{"formula": "gallium orthoniobate", "sg": "C2/m", "case": "under biaxial strain of +1.5% in the (010) plane", "xc": "HSE06", "lattice constant a [Å]": 12.67, "lattice constant b [Å]": 3.738, "lattice constant c [Å]": 6.704, "density [g/cm³]": 4.980, "mean distance to the nearest neighbour [Å]": 1.880, "shortest distance from Ga to its first shell of neighbours [Å]": 1.922, "measured": "GaNbO4 (C2/m): a = 12.66, b = 3.792, c = 6.615 Å (diffraction, on the paper's own axes)"}
{"formula": "BaBi₂S₃O₃", "sg": "Cm", "xc": "r²SCAN+D3(BJ)", "remark": "doubtful: it includes the strain energy of another functional's geometry", "energy of mixing from BaBi2O6 and BaBi2S6 in the P-31m structure [meV/atom]": -21.65}
{"formula": "rhombohedral diantimony tritelluride", "xc": "MACE-MPA-0+D3(BJ) (machine-learned potential)", "lowest optical phonon at the zone centre (negative if imaginary) [cm⁻¹]": 55.86}
{"formula": "Rb₂AuBr", "sg": "P4/mmm", "xc": "PET-OMat-S (machine-learned potential)", "shear modulus (Hill average) [GPa]": 7.75, "Young's modulus (Hill average) [GPa]": 19.33, "elastic constant C11 [GPa]": 27.11, "elastic constant C12 [GPa]": 5.58, "elastic constant C13 [GPa]": 4.94, "elastic constant C33 [GPa]": 29.46}